| Crystal | Space group | Case | Functional | Remark | Result | measured |
|---|---|---|---|---|---|---|
| Co2Cu | P-3m1 | +1% biaxial strain in the (0001) plane | DFT (PBEsol) | doubtful | strain-induced change in total energy 2.728 meV/atom | - |
| CGeTe4 | Cc | - | MACE-MPA-0 (machine-learned potential) | - | frequency of the lowest Γ-point optical mode (negative values denote imaginary frequencies) 13.85 cm-1 | - |
| delta-hafnium nitride | - | biaxially strained by +1% in the (001) plane | SevenNet-l3i5 (machine-learned potential) | - | atomic volume 11.8 A^3/atom | unstrained HfN (Fm-3m): volume 11.53 Å³/atom (diffraction) |
| ordered Ga0.5Al0.5P | R3m | - | r2SCAN+D3(BJ) | - | ε(0) 11.4 | - |
| Sr2NbTiO6 (strontium niobium titanium oxide) | P4/mmm | - | MACE-MPA-0 (machine-learned potential) | - | atomic volume 13.0 A^3/atom | - |
| Mn-Co-Ni compound MnCo3Ni | R3m | 4 GPa | MEAM (force field) | - | atomic volume 11.0 A^3/atom | - |
| lonsdaleite (carbon) | P63/mmc | biaxially strained by +1.6% in the (0001) plane | PBE0@PBE | - | calculated direct band gap 6.679 eV | unstrained C (Fd-3m): smallest direct gap 7.3 eV (ultraviolet reflectance with Kramers-Kronig analysis) |
| orthorhombic calcium metagermanate perovskite | - | - | MACE-MPA-0 (machine-learned potential) | - | atomic volume 10.8 A^3/atom | volume 10.32 Å³/atom (diffraction) |
| VCr3O6 (vanadium chromium oxide) | R3 | - | PBE+U | - | atomic volume 10.4 A^3/atom | - |
| lead selenide (PbSe) | Cmcm | - | DFT (LDA) | without LO-TO splitting | ω_max(Γ) 144 cm-1 | - |
| Pt4S3Se5 | P3m1 | P3m1 order with 38% unlike pairs | optB88-vdW | doubtful: it includes the strain energy of another functional's geometry | formation energy -0.40 eV atom⁻¹ | - |
| L10 NiFe | P4/mmm | +2% uniaxial strain along [001] | revPBE | - | atomic volume 11.7 A^3/atom | unstrained NiFe (P4/mmm): volume 11.49 Å³/atom (diffraction) |
| La4PdCuO8 (lanthanum palladium copper oxide) | C2/m | - | DFT (PBEsol) | - | D(E) averaged from about 0.4 eV below to about 0.4 eV above E_F 0.233 states/eV per atom | - |
| CoAl2 | I4/mmm | - | DFT (r2SCAN) | without LO-TO splitting | ω_max(Γ) 475 cm-1 | - |
| Ba2PbWO6 (barium lead tungsten oxide) | I4/m | - | MACE-MPA-0 (machine-learned potential) | - | frequency of the lowest Γ-point optical mode (negative values denote imaginary frequencies) -67.79 cm-1 | - |
| ordered Mg0.6Zn0.4O | R-3m | - | r2SCAN+rVV10 | - | effective mass of electrons 0.32 m₀ | - |
| Ag-In compound AgIn2 | I4/mmm | 1.5 GPa | DFT (PBE) | - | D(E) averaged from about 0.2 eV below to about 0.2 eV above E_F 0.428 states/eV per atom; Fermi-surface average of v_F 11.56 10⁵ m/s | - |
| P2PtSe6Sn | C2 | ε_[001] = -1%, uniaxial | rev-vdW-DF2 | - | atomic volume 26.0 A^3/atom | - |
| zinc telluride (ZnTe) | F-43m | ε_biax = +1.5% in the (001) plane, all other strains zero | MACE-MPA-0 (machine-learned potential) | - | strain-induced change in total energy 4.048 meV/atom; average in-plane stress (tensile positive) 1.396 GPa | - |
| B2 AlPt | - | - | PET-OMat-S (machine-learned potential) | - | atomic volume 14.8 A^3/atom | - |
| ordered Sn0.5Ge0.5O2 | Pmn21 | - | mBJ | - | hole conductivity effective mass (directional harmonic mean) 1.846 m₀ | - |
| C2CuN2S2 | P-1 | ε_biax = +2% in the (010) plane, all other strains zero | PBE+D3(BJ) | - | calculated band gap 0.00 eV | C2CuN2S2 (P-1): optical gap 1.3 eV (give or take 0.1, at an unstated temperature, by diffuse reflectance, on a powder) |
| Pb7SSe3Te3 | Cm | [100]–[010] shear strain: +3% | DFT (PBEsol) | doubtful: the cell's symmetry or starting geometry may have kept it from a lower structure | strain-induced change in total energy 1.273 meV/atom; shearing stress 0.453 GPa | - |
| copper indium sulfide (CuInS2) | P63/mmc | - | DFT (PBE) | - | atomic volume 23.6 A^3/atom | CuInS2 (I-42d): volume 21.20 Å³/atom (diffraction) |
| lithium hydride (LiH) | Fm-3m | biaxially strained by -1% in the (001) plane | DFT (PBEsol) | - | atomic volume 7.7 A^3/atom | unstrained LiH (Fm-3m): volume 8.16 Å³/atom (diffraction) |
| ordered PbSe0.5Te0.5 | P4/mmm | ε_[110] = +1.5%, uniaxial | DFT (r2SCAN) | - | hole conductivity effective mass (directional harmonic mean) 0.118 m₀; strain-induced change in total energy 2.458 meV/atom; tension-positive uniaxial stress 1.614 GPa | - |
| K2ClBr | R-3m | - | DFT (PBEsol) | - | calculated band gap 4.33 eV | - |
| AgBr6Rb2Sb | Fm-3m | - | DFT (r2SCAN) | - | atomic volume 34.8 A^3/atom | - |
| ordered Cd0.5Hg0.5Se | Cm | - | Stillinger-Weber (force field) | - | bulk elastic modulus 53 GPa | - |
| IrAl | P3m1 | -2% biaxial strain in the (0001) plane | DFT (PBE) | - | atomic volume 14.2 A^3/atom | - |
| HfSnS4 | P-4m2 | - | DFT (PBEsol) | doubtful | D(E) averaged from about 0.2 eV below to about 0.2 eV above E_F 0.123 states/eV per atom | - |
| ordered PbHf0.5Zr0.5O3 | Fm-3m | - | SCAN | - | atomic volume 14.0 A^3/atom | - |